Simulation summary

| crystal | symmetry | case | theory | remark | result | experiment |
|---|---|---|---|---|---|---|
| CsW2N6 | Fd-3m, no. 227 | under 2.5 GPa | DFT-PBE | - | cell volume per atom 17 Å^3/atom | - |
| WMo3S4Se4 | P3m1, no. 156 | shear strain of +5.4% between the [11-20] and [1-100] directions | PBE+D3(BJ) | - | total energy per atom referenced to zero strain 13.97 meV per atom; shearing stress (τ) 4.467 GPa | - |
| InGaSe2 | R3m, no. 160 | - | r2SCAN+D3(BJ)-ATM | - | direction-averaged hole mass mh (harmonic mean) 0.263 m_0 | - |
| ZrRuPtSi2 | I-4m2, no. 119 | - | DFT-PBE | - | ab-plane ρ × λ 16.63 10⁻¹⁶ Ω m²; product of resistivity and electron mean free path along the c direction 9.479 10⁻¹⁶ Ω m²; Poisson's ratio from the Hill-averaged bulk and shear moduli 0.293; speed of sound (longitudinal, polycrystalline) 5.828 km s⁻¹; transverse elastic wave velocity in the polycrystal 3.153 km s⁻¹; θD from the mean sound velocity 417.6 K | - |
| B2 MgAg | - | - | DFT-r2SCAN | - | cell volume per atom 18 Å^3/atom | volume 16.85 Å³/atom (diffraction) |
| In2CO | R-3m, no. 166 | - | DFT-PBE | - | cell volume per atom 14 Å^3/atom | - |
| SnSi3Ge4 | Amm2, no. 38 | under 4 GPa | PET-MAD-S 1.6 (machine-learned potential) | - | cell volume per atom 22 Å^3/atom | - |
| manganese metasilicate | R3c, no. 161 | under 2.5 GPa | DFT-PBEsol | - | conduction-band effective mass 2.91 m_0 | - |
| ferrotapiolite (iron(II) tantalate) | - | FM spin arrangement | PBEsol+U | - | largest local magnetic moment (spin contribution) 3.475 μ_B | FeTa2O6 (P42/mnm): ordered moment 4.08 μB (for Fe) |
| calcium sulfate | F-43m, no. 216 | - | DFT-PBE | without LO-TO splitting | highest-frequency Γ mode without LO–TO splitting 1075 1/cm | CaSO4 (Cmcm): highest zone-centre phonon 1160 cm⁻¹ (Raman) |
| SnGe2SiO8 | Pmmm, no. 47 | under uniaxial strain of +1% in the [010] direction | MACE-MPA-0+D3(BJ) (machine-learned potential) | - | total energy per atom referenced to zero strain 1.214 meV per atom; uniaxial tensile stress (negative in compression) 3.905 GPa | - |
| sodium iridate | C2/m, no. 12 | - | rSCAN | - | total magnetic moment per atom 0.2 μB per atom | - |